K<sub>2</sub>PbSnI<sub>6</sub> [No. 123] by DFT-PBE -> theoretical band gap E<sub>g</sub> 0.82 eV
zincblende ZnSe [No. 216] by PBEsol+D3 (remark: without LO-TO splitting) -> top zone-centre optical mode 221 cm⁻¹; vs experiment: highest zone-centre phonon 205 cm⁻¹ (zinc blende, powder, 300 K, Raman scattering)
sphalerite-type CdSe, at a pressure of 2 GPa by DFT-r2SCAN -> V/N 28.0 A^3/atom; vs experiment: CdSe (P63mc) at ambient pressure: volume 28.05 Å³/atom (diffraction)
OsSbSe [No. 14], (001) in-plane biaxial strain of +0.8% by PW91 (remark: doubtful) -> electron effective mass 0.62 m_e